Calculated properties

BrCrMgP (Pmm2), +4.5% shear deformation between [010] and [001] by revPBE → magnetization M 1.00 μB/atom
Au₄Cr (I4/m) by GGA-PBE → magnetization M 0.76 μB/atom
CCrInSc (P-6m2) by GGA-PBEsol → magnetization M 0.33 μB/atom
AlLi₂NiO₄ (C2/m), biaxial ε∥ = +1.5%, (001) plane by GGA-PBE → magnetization M 0.12 μB/atom
Al₈CuNiTi₂ (P4/mmm) by GGA-PBEsol → magnetization M 0.06 μB/atom
LaO₆RuSr₂ (R-3), biaxial ε∥ = +1.5%, (11-20) plane by vdW-DF → magnetization M 0.30 μB/atom
MnNiH4 (P4/mmm) by vdW-DF2 (remark: doubtful: a reported test of magnetic order or of stability may not show what is said of it) → magnetization M 0.48 μB/atom
VSnS4, sheet by BLYP → magnetization M 0.12 μB/atom
barium iron tantalate (P4/mmm) by revTPSS (remark: not the ground state) → magnetization M 0.43 μB/atom
MnFe2Ni3 (P2/m), -1.5% biaxial strain in the (001) plane by DFT-LDA → magnetization M 1.21 μB/atom
manganese mononitride (P6₃mc) by GGA-PBEsol → magnetization M 0.65 μB/atom
Nb₂O₈VW (C2/m), biaxial ε∥ = +1.6%, (100) plane by GGA-PBE (remark: not the ground state) → magnetization M 0.19 μB/atom
Cl₆Na₂Re (Fm-3m) by GGA-PBE → magnetization M 0.33 μB/atom
AgV₃Zn₈ (P4/mmm) by GGA-PBEsol → magnetization M 0.08 μB/atom
FeNbO₆Pb₂ (Pmm2), antiferromagnetic order between adjacent (010) planes by GGA-PBEsol → magnetization M 0.00 μB/atom
alpha-FeSO4 (Cmcm), -1.2% uniaxial strain along [100] by PBE+U → magnetization M 0.67 μB/atom
CoFe (P2₁/m) by GGA-PBE → magnetization M 2.14 μB/atom; vs measured: Fe0.5Co0.5 (Pm-3m): saturation moment per atom 2.42 μB (magnetization)
As₂NdRh₂ (P4/nmm) by SCAN → magnetization M 0.69 μB/atom
F₆Na₂V (C2/m) by r²SCAN → magnetization M 0.11 μB/atom
InMnO₃ (P6₃/mmc), biaxial ε∥ = -0.8%, (0001) plane by GGA-PBEsol (remark: not the ground state) → magnetization M 0.74 μB/atom
FeMnTe₂ (P-3m1), (0001) in-plane biaxial strain of +1%, no out-of-plane cell relaxation by GGA-PBEsol → magnetization M 1.22 μB/atom
GaMn₆Sn (P-6m2) by GGA-PBEsol → magnetization M 1.04 μB/atom
AgNi (R-3m), in the unit cell of NiCu by GGA-PBEsol → magnetization M 0.00 μB/atom
Fe₆Ge₆Y (Cmcm) by GGA-PBE → magnetization M 0.88 μB/atom